1. ZnBaO2 [P3_121, No. 152], +0.75% (0001) biaxial strain: CHGNet 0.3.0 (machine-learned potential) strain energy per atom 0.614 meV atom⁻¹, average of the two in-plane principal stresses (tension taken as positive) 0.757 GPa
2. Ge2ZrNbO6 [Pmm2]: MACE-MPA-0 (machine-learned potential) volume 14 Å³ per atom
3. Al2Ga2Sb3P [P3m1, No. 156], -3% (0001) biaxial strain: HSE06 (remark: doubtful: it includes the strain energy of another functional's geometry) strain energy per atom 29.00 meV atom⁻¹
4. ZnMgO2 [P4mm, No. 99], -1.5% axial strain in the [001] direction: PET-OMAD-S (machine-learned potential) volume 10 Å³ per atom
5. CuAg2Co [Pmm2, No. 25]: EAM (force field) (remark: without LO-TO splitting) ω_max(Γ) 213 cm⁻¹
6. Mn2Ca2SbAs2 [C2/m, No. 12]: PBE theoretical band gap on the k-point mesh, which may exceed the true gap (0 if below 0.1 eV) 0.00 eV
7. rock-salt NaBr, -2.4% (001) biaxial strain: PBEsol conduction-band effective mass 0.30 mₑ
8. MoSeTe, two-dimensional crystal: LDA (remark: doubtful) VBM depth below vacuum 5.8 eV
9. Ti2NbHfSi4 [Pmmm, No. 47]: PET-OMat-S (machine-learned potential) (remark: doubtful: the cell's symmetry or starting geometry may have kept it from a lower structure) volume 16 Å³ per atom
10. Bi2ScAgO7 [I-4m2, No. 119], at 2.5 GPa: AM05 volume 15 Å³ per atom
11. ZrAl2CaO6 [R32, No. 155], at 1.5 GPa: HSE06@PBE theoretical band gap 5.7 eV
12. Ni2CoWSi8 [P4mm, No. 99]: PET-OMat-S (machine-learned potential) formation energy -0.3 eV atom⁻¹
13. cinnabar-type HgTe: GW (G0W0@PBE) theoretical min. direct gap 0.909 eV [experimental value: HgTe (zincblende, F-43m): band gap = 0.0 eV (298 K, zero-gap, direct)]
14. HfZrIrP [Pm]: LDA formation energy -1.1 eV atom⁻¹
15. MoRu2Co [P-6m2]: MACE-MPA-0 (machine-learned potential) volume 14 Å³ per atom
16. SiGe3O8 [Immm, No. 71], -3% (001) biaxial strain, out-of-plane dimension fixed: PBE nearest-neighbor distance averaged over all atoms 1.804 Å, shortest O–X distance (X in the first shell) 1.776 Å, maximum first-shell O–neighbour separation r_max 1.944 Å
17. Ni2PtCo [Cmmm, No. 65]: PET-OMat-S (machine-learned potential) (remark: without LO-TO splitting) ω_max(Γ) 267 cm⁻¹
18. cubic Y2O3, -1.2% (001) biaxial strain: MACE-MPA-0 (machine-learned potential) strain energy per atom 3.017 meV atom⁻¹, average of the two in-plane principal stresses (tension taken as positive) -2.657 GPa
19. CoTmP [Pnma, No. 62]: PBE formation energy -1.1 eV atom⁻¹
20. Ga4SeS3 [P3m1, No. 156], +1.5% (0001) biaxial strain, out-of-plane dimension fixed: PBE+D3(BJ) hole effective mass (harmonic mean over directions) 0.343 mₑ, strain energy per atom 3.533 meV atom⁻¹, average of the two in-plane principal stresses (tension taken as positive) 1.864 GPa
21. AlBNAs [R3m, No. 160], lattice parameters set to AlBNP values: r2SCAN nearest-neighbor distance averaged over all atoms 1.883 Å, mean first-shell distance at the As site 1.964 Å
22. V2S5 [Cmmm, No. 65], at 0.5 GPa: LDA total magnetic moment per atom 0.0 Bohr magnetons per atom
23. TbNi4C4 [P42/nmc]: PBE (remark: 4f levels left out) theoretical band gap on the k-point mesh, which may exceed the true gap (0 if below 0.1 eV) 0.00 eV
24. Pb3AgAu [C2, No. 5], -4.5% strain along the [001] axis, no transverse cell relaxation: PET-MAD-S 1.6 (machine-learned potential) strain energy per atom 11.37 meV atom⁻¹, axial stress under uniaxial loading (tensile positive) -3.182 GPa
25. ZrHfO4 [P-4m2, No. 115]: SevenNet-0+D3(BJ) (machine-learned potential) softest optical mode frequency at q = 0 (negative if unstable) 63.83 cm⁻¹
26. ZnHfP2 [R3m], at 1 GPa: PBE hole effective mass (harmonic mean over directions) 0.578 mₑ
27. AlB2-type ScB2 [P6/mmm], at 12 GPa: PBE relative volume change -5.499 %
28. Al3Gd3B2Si [P6_3/mmc, No. 194]: PBE+U maximum atom-resolved spin moment 6.940 Bohr magnetons
29. MoWO6 [P2_1/m, No. 11], +1.5% axial strain in the [001] direction: PBE lattice constant a 6.682 Å, lattice constant b 5.310 Å, unit cell dimension c 6.805 Å, calculated density 5.351 g/cm³, nearest-neighbor distance averaged over all atoms 1.822 Å, shortest O–X distance (X in the first shell) 1.723 Å
30. cubic BaSnO3 [Pm-3m], started as P4mm: PBE (remark: doubtful) speed of sound (longitudinal, polycrystalline) 5.911 km s⁻¹, transverse wave speed c_T in a polycrystalline solid 3.588 km s⁻¹, elastic Debye temperature θ_D 477.9 K [experimental value: longitudinal speed of sound = 6373 m/s, or 6.373 km/s (ceramic, 95% dense, ultrasonic pulse-echo), transverse speed of sound = 3.81 km/s (at 95% of the theoretical density, at room temperature, by ultrasonic pulse-echo, on a sintered polycrystal), Debye temperature = 522 K (cubic, ceramic, from elastic constants)]
31. CoAgCaF6 [P-31c, No. 163]: r2SCAN total magnetic moment per atom 0.4 Bohr magnetons per atom
32. hexagonal Na3Sb [P63/mmc], +1% uniaxial strain along [1-100]: r2SCAN strain energy per atom 0.240 meV atom⁻¹, axial stress under uniaxial loading (tensile positive) 0.363 GPa